How well do first-principles methods describe Ca7Tl3N2 (Cmmm)?

Volume. Calculations give 25.08 Å³/atom with PBE and 24.49 Å³/atom with r2SCAN. Experiment gives 24.67 Å³/atom (diffraction).